Simulation summary

When Co<sub>7</sub>RuNi<sub>2</sub> in P3m1 is calculated with SevenNet-l3i5 (machine-learned potential), the compression modulus is 201 GPa.

We ran GGA-PBEsol on Ti<sub>3</sub>TaC<sub>2</sub>N<sub>2</sub> in R-3m (under biaxial strain of +0.75% in the (10-10) plane) and found that its unit-cell parameter a is 3.036 Å, its c-axis length is 29.91 Å, its crystal density is 7.811 g/cc, its mean nearest-neighbor separation is 2.136 Å, its shortest Ta–X distance (X in the first shell) is 2.192 Å and its maximum first-shell Ta–neighbour separation r<sub>max</sub> is 2.199 Å.

When PtCo<sub>3</sub>Al in Imm2 is calculated with GGA-PBEsol, the electronic density of states near the Fermi level (within about 0.2 eV) is 0.876 states/eV per atom, the spin polarization ratio near the Fermi energy is -54.02 %, the Hill shear modulus is 85.43 GPa, the aggregate Young's modulus Y (VRH) is 226.1 GPa, the largest atomic spin magnetic moment is 1.678 μ_B and the Poisson's ratio ν<sub>H</sub> in the Hill approximation is 0.323.

When CCl<sub>2</sub>F<sub>3</sub>I in Cmce is calculated with r²SCAN+rVV10, the formation energy is -1.15 eV atom⁻¹.

When VS<sub>2</sub>H in R3m (+3% strain applied along the [1-100] axis) is calculated with r2SCAN meta-GGA (remark: doubtful), the electron effective mass is 1.10 m₀.

When TaCrIrNi in Pmmm is calculated with GGA-PBEsol, the electronic density of states near the Fermi level (within about 0.2 eV) is 0.833 states/eV per atom, the average v<sub>F</sub> is 3.698 10⁵ m/s, the spin polarization ratio near the Fermi energy is 4.60 %, the largest atomic spin magnetic moment is 0.147 μ_B, the Hill shear modulus is 134.3 GPa and the aggregate Young's modulus Y (VRH) is 347.0 GPa.

When Sr<sub>5</sub>PbTe<sub>6</sub> in P-31m is calculated with HSE06 hybrid DFT, the calculated E<sub>g</sub>^dir is 3.003 eV.

We ran GGA-PBEsol on NbMn<sub>3</sub>Ga<sub>2</sub>C<sub>2</sub> in P3m1 (spins antiparallel between neighbouring (11-20) planes) and found that its volume per atom is 11.6 Å^3/atom.

When CrSb2 in Pnn2 (+2% uniaxial strain along [100]) is calculated with DFT-LDA, the net spin moment is 0.00 μ_B/atom. In the lab, unstrained CrSb2 (I4/mcm) shows a saturation moment per atom of 0.4 μB (saturation moment).

When AgSn<sub>2</sub>Se<sub>3</sub> in Immm (under biaxial strain of +2% in the (001) plane) is calculated with TPSS, the electronic density of states near the Fermi level (within about 0.2 eV) is 0.369 states/eV per atom.

When SmS<sub>2</sub> in Pbcm is calculated with r²SCAN+D3(BJ) (remark: doubtful: it includes the strain energy of another functional's geometry), the formation energy is -1.83 eV atom⁻¹.

When Ta<sub>2</sub>Nb<sub>2</sub>MoP<sub>5</sub> in P-6m2 (-2.25% strain applied along the [11-20] axis) is calculated with GGA-PBEsol, the electronic density of states near the Fermi level (within about 0.4 eV) is 0.295 states/eV per atom, the total energy per atom referenced to zero strain is 6.406 meV per atom and the uniaxial stress (+ tensile, − compressive) is -5.843 GPa.

We ran GGA-PBEsol on TiCr2Co9 in P4/mmm and found that its stiffness matrix element C33 is 428.0 GPa, its stiffness matrix element C44 is 204.3 GPa, its Poisson's ratio ν<sub>H</sub> in the Hill approximation is 0.248, its v<sub>L</sub> (polycrystal) is 7.391 km/s, its transverse sound velocity v<sub>t</sub> of the polycrystalline aggregate is 4.279 km/s and its Θ<sub>D</sub> (elastic) is 647.8 K.

We ran PET-OMAD-S (machine-learned potential) on Nb<sub>3</sub>CAs in Cmcm (constrained to the V<sub>3</sub>CAs lattice) and found that its compression modulus is 520 GPa.

We ran HSEsol+SOC on CaOF in C2/m (remark: doubtful) and found that its hole effective mass m<sub>h</sub>* harmonically averaged over directions is 6.795 m₀.

When TiFe2Ga in Fm-3m (+1.5% biaxial strain in the (001) plane) is calculated with AM05, the average v<sub>F</sub> is 1.750 10⁵ m/s, the spin polarization ratio near the Fermi energy is -76.79 % and the largest atomic spin magnetic moment is 0.675 μ_B.

We ran LAK on TaVSi in P-62m (remark: doubtful: it includes the strain energy of another functional's geometry) and found that its formation energy is -0.63 eV atom⁻¹.

We ran rev-vdW-DF2 on Mo<sub>3</sub>WS<sub>12</sub> in Cm and found that its strong-absorption edge at α = 10 × 10⁴ cm⁻¹ is 1.271 eV, its 589 nm reflectivity is 40.95 %, its real refractive index (589 nm) is 3.530, its absorption index k at 589 nm is 1.841, its real refractive index (193 nm) is 1.192 and its absorption index k at 193 nm is 1.541.

When Sn4Si3Ge in P3m1 (-1.5% biaxial strain in the (0001) plane) is calculated with HSE06 hybrid DFT, the calculated E<sub>g</sub>^dir is 0.971 eV, the total energy per atom referenced to zero strain is 6.272 meV per atom and the average in-plane stress (σ<sub>xx</sub> + σ<sub>yy</sub>)/2 (tensile > 0) is -2.433 GPa.

When CsRbAu<sub>2</sub>SSe in Amm2 is calculated with HSE06 hybrid DFT, the formation energy is -0.82 eV atom⁻¹.

When GeCl3F3Si in C2/m is calculated with LC-ωPBE, the calculated energy band gap is 11.97 eV.

When Mg2Y2Rh4SnSi3 in C2/m is calculated with r2SCAN meta-GGA, the volume per atom is 17.6 Å^3/atom.

We ran DFT-LDA on Mn<sub>2</sub>CoGe in P4/mmm (biaxially strained by +3% in the (001) plane, cell otherwise fixed) and found that its electronic density of states near the Fermi level (within about 0.2 eV) is 0.976 states/eV per atom, its average v<sub>F</sub> is 1.803 10⁵ m/s, its spin polarization ratio near the Fermi energy is -10.08 % and its largest atomic spin magnetic moment is 2.755 μ_B.

We ran vdW-DF2 on Hf<sub>4</sub>Se<sub>5</sub>S<sub>3</sub> in Pm and found that its formation energy is -1.51 eV atom⁻¹.

When Ag2Sb2MnSe6 in C2/c is calculated with MACE-MPA-0 (machine-learned potential), the compression modulus is 23 GPa.

When RbHgBr<sub>3</sub> in Pm-3m (constrained to the CsHgBr<sub>3</sub> lattice) is calculated with GGA-PBEsol, the electronic density of states near the Fermi level (within about 0.2 eV) is 0.178 states/eV per atom.

When In<sub>4</sub>ZrTe<sub>4</sub> in P-1 is calculated with DFT-LDA (remark: doubtful: it includes the strain energy of another functional's geometry), the formation energy is -0.36 eV atom⁻¹.

When TaIrCo<sub>4</sub> in F-43m is calculated with MACE-MPA-0 (machine-learned potential), the Hill shear modulus is 102.3 GPa, the aggregate Young's modulus Y (VRH) is 269.0 GPa, the stiffness matrix element C11 is 386.8 GPa, the stiffness matrix element C12 is 170.0 GPa, the stiffness matrix element C44 is 98.38 GPa and the Poisson's ratio ν<sub>H</sub> in the Hill approximation is 0.315.

When AgCuAu<sub>2</sub>Sn<sub>2</sub> in Immm (+2% strain applied along the [100] axis) is calculated with r2SCAN meta-GGA, the unit-cell parameter a is 4.114 Å, the cell length b is 4.186 Å, the c-axis length is 13.46 Å, the crystal density is 11.50 g/cc, the mean nearest-neighbor separation is 2.749 Å and the shortest Cu–X distance (X in the first shell) is 2.763 Å.

When gray As (under biaxial strain of +1.2% in the (0001) plane) is calculated with rev-vdW-DF2, the total energy per atom referenced to zero strain is 2.116 meV per atom and the average in-plane stress (σ<sub>xx</sub> + σ<sub>yy</sub>)/2 (tensile > 0) is 1.460 GPa.

We ran r2SCAN meta-GGA on Lu<sub>3</sub>PbC in Pm-3m (constrained to the Lu<sub>3</sub>SnC lattice) and found that its electronic density of states near the Fermi level (within about 0.2 eV) is 0.411 states/eV per atom, its Hill shear modulus is 72.92 GPa, its aggregate Young's modulus Y (VRH) is 175.8 GPa, its stiffness matrix element C11 is 213.5 GPa, its stiffness matrix element C12 is 42.69 GPa and its stiffness matrix element C44 is 65.61 GPa.

When CdHg<sub>2</sub>SSe<sub>2</sub> in Imm2 is calculated with MACE-MPA-0 (machine-learned potential), the Hill shear modulus is 13.05 GPa, the aggregate Young's modulus Y (VRH) is 35.44 GPa, the Poisson's ratio ν<sub>H</sub> in the Hill approximation is 0.358, the v<sub>L</sub> (polycrystal) is 2.984 km/s, the transverse sound velocity v<sub>t</sub> of the polycrystalline aggregate is 1.405 km/s and the Θ<sub>D</sub> (elastic) is 152.4 K.